* ZrSi5N8 (space group R-3m): GFN1-xTB (tight binding) Debye temperature (elastic) 915.6 K
* molybdenum mononitride (space group P63/mmc, #194): PET-OMAD-S (machine-learned potential) volume per atom 9.8 A^3/atom [lab value: MoN (P63mc): volume = 10.01 Å³/atom (diffraction)]